Computed values

With HSE06, we obtain for Ruddlesden-Popper strontium orthotitanate (#139) a calculated bandgap of 3.45 eV. In experiments on it, the band gap is 3.46 eV (K2MgF4-type layered perovskite, powder, diffuse reflectance spectroscopy).
With PBE, we obtain for tungsten (W) (#229) (+0.75% isotropic strain within the (110) plane) an average volume per atom of 16.3 Å³ per atom. Experimentally, unstrained W (Im-3m) has a volume of 15.85 Å³/atom (diffraction).
With r²SCAN+rVV10, we obtain for Hf2SnSiO8 (I-4m2) (remark: doubtful) a directionally averaged hole effective mass (harmonic mean) of 1.473 m₀.
Calculations on RuBiO₃ (#161) with PBEsol yield an average volume per atom of 11.8 Å³ per atom.
Calculations on Mn₂Ti Laves phase with PBE yield an E_f of -0.30 eV per atom. Experimentally, it has a formation enthalpy of -86.75 kJ/mol (298 K, drop calorimetry).
With PBE, we obtain for GeSi6 (R3m) an average volume per atom of 20.8 Å³ per atom.
Calculations on WMg₃S₆ (#225) with revPBE (remark: doubtful: it includes the strain energy of another functional's geometry) yield an E_f of -0.25 eV per atom.
With PBE+D3(BJ), we obtain for Bi₃SbSeTe₅ (#8) an average volume per atom of 32.0 Å³ per atom.
With PET-OMat-S (machine-learned potential), we obtain for Ga₃As₂Sb (#8) (-1.6% uniaxial strain parallel to [001]) an energy difference ΔE with respect to the unstrained lattice of 1.866 meV per atom and a uniaxial normal stress (compression negative) of -1.420 GPa.
With SevenNet-0 (machine-learned potential), we obtain for ZrSiC2 (P63mc) (remark: without LO-TO splitting) a highest optical phonon frequency at Γ of 798 cm-1.
With PBE+D3, we obtain for GaHgSeTe (#187) an average volume per atom of 31.7 Å³ per atom.
Calculations on V₂W₂S₅Te₃ (#8) with rev-vdW-DF2 (remark: doubtful: it includes the strain energy of another functional's geometry) yield an E_f of -0.70 eV per atom.
Calculations on AlBNAs (R3m) (-0.75% biaxial strain in the (0001) plane) with r2SCAN yield an average volume per atom of 12.2 Å³ per atom.
With r2SCAN, we obtain for Al₂NiRu (#123) (remark: without LO-TO splitting) a highest optical phonon frequency at Γ of 392 cm-1.
Calculations on GeSnSi₄N₈ (#1) (-2.4% uniaxial strain parallel to [100]) with PBEsol yield an energy difference ΔE with respect to the unstrained lattice of 7.619 meV per atom and a uniaxial normal stress (compression negative) of -9.362 GPa.
Calculations on C₂Si₅ (#160) with PBE yield an electronic DOS in a window of about ±0.4 eV centered on the Fermi energy of 0.153 states/eV per atom.